RhPS (Pca21) was studied in HSE06 hybrid DFT, where its calculated least direct gap equals 2.54 eV.

Re1 Sc1 Zn1 (P3m1) was studied in r2SCAN meta-GGA, where its energy of formation equals -0.34 eV per atom.

Mo2 O16 P4 Zn1 (P4̄2₁c) was studied in r²SCAN+U, where its net moment equals 0.00 μB per atom.

Within r²SCAN+rVV10, Ga1 In1 S2 Se1 (Cmc2₁) is found to have a calculated least direct gap of 2.08 eV.

Within the Bethe-Salpeter equation (on r²SCAN's bands, from HSE06's gap), potassium metatitanate (K₂TiO₃) (Cmcm) (gap: HSE06) is found to have a photon energy of the first bright exciton (counted from HSE06's gap) of 3.54 eV.

Ca2MnO3 (P-3m1) was studied in r²SCAN+U, where its calculated band gap equals 3.25 eV.

Within RPBE against the same mixture, Mg1 Pd4 Rh5 Ti2 (Pmm2) (compare: mixture) is found to have an energy in RPBE above the mixture of its competing phases of 28 meV per atom.

Cs1 I3 Lu2 S2 (C2/m) was studied in GGA-PBE, where its energy of formation equals -1.68 eV per atom.

B1 O6 Rb1 Si2 (Cc) was studied in GGA-PBE, where its volume equals 13.5 Å³ per atom.

MgH(BH4) (P61) was studied in r2SCAN meta-GGA, where its density equals 0.76 g/cm³, its energy above competing phases equals 28 meV/atom and its cohesive energy equals 3.02 eV/atom.

Within r2SCAN meta-GGA, Ba2 Ir1 Mg1 O6 (Fm3̄m) is found to have a largest atomic moment of 1.10 μB, a magnetisation of 0.00 T and a lead of parallel spins over the best other order of -65.5 meV per magnetic atom.

Ti3Mo3Si2B (P-62m) was studied in r2SCAN meta-GGA, where its bulk modulus equals 198 GPa.

Within GGA-PBEsol, Cr3 Li2 Ni9 P7 (P6̄) is found to have a volume of 11.5 Å³ per atom.

Within r2SCAN meta-GGA, Cd1 Ru1 Zr2 (P4/mmm) is found to have an energy of formation of -0.37 eV per atom.

Within r²SCAN+U, Al1 O10 V5 (P1̄) is found to have a largest atomic moment of 1.49 μB, a magnetisation of 0.58 T and a lead of parallel spins over the best other order of 3 meV per magnetic atom.

silicon (Si) (P3₁21) was studied in r2SCAN meta-GGA, where its net moment equals 0.00 μB per atom.

SrCaSb (P4/nmm) was studied in r²SCAN+rVV10, where its density equals 4.09 g/cm³, its energy above competing phases equals 69 meV/atom, its cohesive energy equals 3.37 eV/atom and its states at Fermi level equals 0.14 per eV per atom.

Ba2 Ce1 F8 (I4/mmm) was studied in r2SCAN meta-GGA, where its volume equals 20.0 Å³ per atom.

Cl1 F1 Mn1 (Pmn2₁) was studied in r²SCAN+U+rVV10, where its density equals 3.64 g/cm³ and its energy above competing phases equals 46 meV/atom.

Within PBEsol+DMFT at 600 K with a fixed double counting, Li1 S4 V3 (P3̄m1) (double counting: fixed, kelvin: 600) is found to have a magnetic ions' share of the states at the poorer edge of the gap by DMFT, taken as 0 if there is no gap or a wide band sets it of 0.0 %.

As3 Na1 Zn4 (R3̄m) was studied in r²SCAN+rVV10, where its bulk modulus equals 52 GPa.

Ac3 Fe4 La1 O12 (R3̄c) was studied in r²SCAN linear response, mean field, where its mean-field Néel temperature by linear response equals 946 K.

Bi1 Cs1 Rb2 (Fm3̄m) was studied in r²SCAN+rVV10, where its shear modulus equals 8 GPa and its Young's modulus equals 20 GPa.

Within an independent-particle absorption spectrum (r²SCAN, shifted to G0W0's gap), tetragonal lithium metaborate (gap: G0W0, wavelength: 589, thickness: 500) is found to have a Abbe number of 131.8.

As2 B1 Rb3 (C2/c) was studied in the RPA on the volume (on PBEsol's orbitals), where its volume by the RPA equals 34.11 Å³ per atom. As measured, it has a volume of 34.62 Å³/atom (diffraction).

Ni1 O4 Zn2 (Imma) was studied in GGA-PBE, where its calculated band gap equals 0.00 eV.

Within r2SCAN meta-GGA, Ag1 Ba2 Cl1 O2 (R3̄m) is found to have an electronic permittivity by r2SCAN of 3.55.

Cu1 F4 Zn1 (P2₁/c) was studied in r2SCAN meta-GGA, where its density equals 4.96 g/cm³, its energy above competing phases equals 7 meV/atom and its cohesive energy equals 3.69 eV/atom.

CeGa2 (Fd-3m) was studied in GGA-PBE, where its net moment equals 0.32 μB per atom. Experiment gives CeGa2 (P6/mmm) a saturation moment per atom of 0.4667 μB.

Cd1 N1 Sc3 (Pm3̄m) was studied in GGA-PBE, where its density equals 4.85 g/cm³, its energy above competing phases equals -104 meV/atom, its cohesive energy equals 4.66 eV/atom and its states at Fermi level equals 0.35 per eV per atom.

Within GGA-PBE, B2 thorium monotelluride is found to have a calculated band gap of 0.00 eV.

Within a learned potential, which relaxed it where DFT didn't, Ba1 Mn2 N2 (I4/mmm) is found to have a volume, as a learned potential alone relaxes it of 13.90 Å³ per atom, a formation energy, as a learned potential alone relaxes it of -0.423 eV per atom and an energy above rivals, as a learned potential alone relaxes it of 94 meV per atom.